Computed values

Calculations on HgTe in F-43m with PBEsol yield a volume of 34.6 Å³/atom. Experimentally, HgTe (F-43m) has a volume of 33.70 Å³/atom (diffraction).